Computed values

Within vdW-DF3-opt1, Au₆CuAgSn₆ (No. 146) is found to have a computed band gap of 0.0 eV.
Within mTASK, a sheet of WSSe (Pnnm) (2 layers) is found to have a computed band gap of 1.7 eV. Experiment gives WSSe (P3m1) an optical gap of 1.89 eV (film, 1 layer, 4 K, reflectance contrast and photoluminescence).
CdZr₃ (No. 69) was studied in HSE06, where its computed band gap equals 0.0 eV.
Within BEEF-vdW, YNbO₄ (yttrium orthoniobate) (No. 13) is found to have a computed band gap of 3.5 eV. When YNbO4 (C2/c) is measured, the band gap is 4.4 eV (transmittance).
Within HSE06, Sc₄PdIn₃ (No. 123) is found to have a computed band gap of 0.0 eV.
Within HSE06, MgYAl₄ (10-10) (No. 164) (14.3 Å thin film) is found to have a computed band gap of 0.0 eV.
The (11-20) surface of Ti4SnN2O (P-6m2) (6.1 Å film) was studied in HSE06, where its computed band gap equals 0.0 eV.
Ta₄Al₂CN (No. 164) was studied in HISS, where its computed band gap equals 0.0 eV.